| Formula | Symmetry | Case | Theory | Remark | Result | measured |
|---|---|---|---|---|---|---|
| Sc2Cd3SnO8 | Cm | +3% [001] uniaxial strain | SevenNet-0+D3(BJ) (machine-learned potential) | - | E(ε) − E(0) 3.487 meV per atom; longitudinal stress in uniaxial tension (+) or compression (−) 2.733 GPa | - |
| HfNb2N3 | P-3m1 | - | PET-OMAD-S (machine-learned potential) | - | formation energy from the elements -1.4 eV/atom | - |
| CaF2 | P4/mmm | - | HSEsol | - | computed VBM–CBM gap 7.4 eV | CaF2 (Fm-3m): band gap = 12.5 eV |
| CsSnI2Br perovskite | P4/mmm | -2% [100] uniaxial strain | GGA-PBEsol | - | lattice constant c 5.747 Å; density ρ 4.510 g/cc; average nearest-neighbor distance 3.209 Å; shortest I–neighbor distance in the first coordination shell 3.028 Å; longest I bond length in the first coordination shell 3.096 Å; ⟨ε_⊥⟩ 0.052 % | - |
| rock-salt SnP | Fm-3m | - | r²SCAN | - | formation energy from the elements 0.0 eV/atom | - |
| AgF2 | P2_1/c | - | PET-MAD-S 1.6 (machine-learned potential) | doubtful: it includes the strain energy of another functional's geometry | formation energy from the elements -1.3 eV/atom | AgF2 (Pbca): formation enthalpy = -364.9 kJ/mol (298 K) |
| KTaS3 | R3m | P = 8 GPa | r²SCAN | - | lattice parameter along the a axis 6.675 Å; lattice constant c 8.233 Å; density ρ 4.959 g/cc; average nearest-neighbor distance 2.470 Å; shortest S–neighbor distance in the first coordination shell 2.264 Å; longest S bond length in the first coordination shell 2.502 Å | - |
| TiVMnNi | P4mm | - | GGA-PBE | - | mean density of states in a window of roughly ±0.2 eV centred on E_F 1.256 states/eV per atom; mean carrier speed at the Fermi energy 2.211 10⁵ m/s | - |
| Sn2CSi | R3m | +0.5% biaxial strain in the (0001) plane | GGA-PBE | - | strain component in the direction normal to (0001) -0.198 % | - |
| Tl | Fm-3m | - | MACE-MPA-0 (machine-learned potential) | - | volume 31 Å³/atom | Tl (P63/mmc): volume = 28.04 Å³/atom (5 K, diffraction) |
| MgCdF4 | Cmmm | (010) biaxial strain, ε = -1.5% | GGA-PBE | - | E(ε) − E(0) 5.242 meV per atom; mean in-plane normal stress in the tension-positive convention -3.695 GPa | - |
| Rb2K3Cl5 | C2/m | (001) biaxial strain, ε = -2% | GGA-PBEsol | - | volume 27 Å³/atom | - |
| Ga5AlAs6 | P3m1 | (0001) biaxial strain, ε = +2.4% | PET-OMAD-S (machine-learned potential) | - | E(ε) − E(0) 11.30 meV per atom; mean in-plane normal stress in the tension-positive convention 3.183 GPa | - |
| Pd2GeSi | Pmc2_1 | - | r²SCAN | doubtful: it includes the strain energy of another functional's geometry | formation energy from the elements -0.5 eV/atom | - |
| HfVO4 | Pc | in the ferromagnetic phase | DFT-LDA | - | net magnetization 0.2 Bohr magnetons per atom | - |
| Y2ScGaN4 | I4/mmm | - | GGA-PBE | - | elastic stiffness coefficient c44 120.5 GPa | - |
| TiCoNi2 | Amm2 | - | GGA-PBE | - | highest spin magnetic moment among all atomic sites 0.780 μB | - |
| marcasite FeS2 | - | (001) biaxial strain, ε = +2% | DFT-LDA | doubtful | mean clamped-ion dielectric constant 21.94; isotropically averaged refractive index n(λ → ∞) 4.684 | unstrained FeS2 (Pa-3): electronic permittivity = 21.32 (infrared reflectivity oscillator fit); unstrained FeS2 (pyrite type, Pa-3): refractive index = 2.5 (at 496 nm) |
| Mg2CdZnO4 | P3m1 | P = 1.5 GPa | PET-MAD-S 1.6 (machine-learned potential) | - | volume 13 Å³/atom | - |
| YVCoAu | Amm2 | - | SevenNet-0 (machine-learned potential) | - | volume 19 Å³/atom | - |
| MnFeCoSi | F-43m | - | DFT-LDA | - | volume 10 Å³/atom | - |
| HfZr5N6 | P-6m2 | - | r²SCAN | - | mean density of states in a window of roughly ±0.4 eV centred on E_F 0.258 states/eV per atom | - |
| BaCaTi2O6 | Fm-3m | (111) biaxial strain, ε = +0.75% | PBE0 | - | computed smallest valence-to-conduction band gap at the same k-point 3.915 eV | - |
| TiSi3Ge4 | P-43m | - | GGA-PBE | without LO-TO splitting | highest Γ-point phonon frequency 356 1/cm | - |